1. HfTiN [Cmmm, no. 65], -2% uniaxial strain along [010]: DFT-PBEsol volume 13.4 Å³ per atom
2. K2Zn6O7 [P42/mnm, no. 136], -1.5% biaxial strain in the (100) plane: SevenNet-l3i5 (machine-learned potential) volume 13.5 Å³ per atom [experimental value: unstrained K2Zn6O7 (P42nm): volume 13.20 Å³/atom (diffraction)]